HSE predicts that a sheet of InGaSeTe (remark: doubtful) has an EA of 4.04 eV.
GGA-PBEsol predicts that the SnVO₄ (100) surface (Cmmm, no. 65) (film 13.0 angstroms in thickness) has an EA of 6.31 eV.
In experiments on the (100) surface of Ga2O3 (C2/m), the electron affinity is 4 eV (single crystal, (100) face, photoemission spectroscopy). HSE06@PBE predicts that the beta-Ga₂O₃ (100) surface (film 11.9 angstroms in thickness) has an EA of 4.44 eV.
r2SCAN+D4 predicts that the zircon-type ThSiO₄ (110) surface (film 10.1 angstroms in thickness) has an EA of 2.52 eV.
Experiment gives GaSe (phase not stated) an electron affinity of 3.35 eV. LAK predicts that a 2D slab of β-GaSe (P6₃/mmc, no. 194) (2 layers thick) has an EA of 3.58 eV.
GGA-PBE predicts that the LuLaO₃ (112̄0) surface (P3m1, no. 156) (film 5.6 angstroms in thickness) has an EA of 1.50 eV.
DFT-LDA gives the HgCdSSe (112̄0) surface (R3m, no. 160) (film 8.6 angstroms in thickness) an EA of 5.00 eV.
GGA-PBE predicts that the BiCuOTe (100) surface (P4/nmm, no. 129) (film 8.1 angstroms in thickness) has an EA of 3.69 eV.
When AlAs (F-43m) is measured, the electron affinity is 3.5 eV (approximate value). HSE06@PBE gives the wurtzite AlAs (101̄0) surface (P6₃mc, no. 186) (film 3.5 angstroms in thickness) an EA of 2.97 eV.
DFT-LDA predicts that the (0001) surface of hexagonal Na3Bi (P63/mmc) (4.8 Å film) has an EA of 2.72 eV.
GGA-PBE gives the (11-20) surface of In2AlAsSb2 (P3m1) (6.7 Å film) an EA of 4.47 eV.
HSE predicts that the Al₂AsSb (112̄0) surface (R3m, no. 160) (film 10.4 angstroms in thickness) has an EA of 4.33 eV.